compound & symmetry & case & theory & result & lab value \\
\hline
cubic Mg2 Si1 & Fm-3m & - & PBEsol & compression modulus 57 GPa & bulk modulus = 55 GPa \\
orthorhombic Ga2 Sc1 Zr1 & Pmmm & - & MACE-MPA-0 (machine-learned potential) & compression modulus 91 GPa & - \\
AuCuAl2O4 & P-6m2 & at 9 GPa & PBEsol & cell parameter a 2.823 Å; lattice parameter c 11.65 Å; density 7.816 g cm⁻³; mean nearest-neighbor separation 1.890 Å & - \\
trigonal Ba1 Cd2 Sb2 & P-3m1 & - & PBE & density 6.023 g cm⁻³; mean nearest-neighbor separation 3.055 Å; cell parameter a 4.867 Å; lattice parameter c 8.141 Å; Sb-site bond length averaged over the 4 nearest neighbours 2.957 Å & a = 4.77, c = 8.08 Å (single crystal, single-crystal X-ray diffraction) \\